First-principles data

Li–O pair defect (host: Ga17In19N36, thickness: 4 nm) by VASP (PBE) => level above the valence edge 0.2279 eV, log10 of the SRH lifetime -4.97 s, internal quantum efficiency at 1000 A/cm² 36.1 %
rhombohedral ZnIn2S4 in No. 160, compare: structure by PBEsol => volume in PBEsol 22.51 Å³ per atom, formation energy in PBEsol -0.591 eV per atom; vs experiment: volume = 22.65 Å³/atom (diffraction)
ThO in No. 225 by PBE => net magnetic moment 0.00 μB/atom
BAs, doped with 10^17 cm⁻³ Be, grown at 900 °C with anion share 1 by HSE (25% exact exchange, 33% in cubic BN) defect energies in mass action => log10 of the holes per cm³ 16.95, supersaturation -0.826 eV
AcTlSi in No. 74 by r2SCAN => density 9.01 g/cm³, cohesive energy 3.89 eV/atom, states at Fermi level 0.267 per eV per atom
Rh/Ru(0001) under +1.5% strain at 170 °C and 100 Pa by VASP (RPBE) => lowest exchange energy with the second layer 0.40 eV, barrier of O + H 1.26 eV, barrier of OH + H 0.92 eV, log10 of the cleaning time in seconds 1.63
Sr2Sm8S9F10 in No. 139 by r2SCAN (remark: 4f moments left out) => net magnetic moment 0.00 μB/atom
ZnS2O6F2 in No. 82 by r2SCAN => volume 16.3 Å³/atom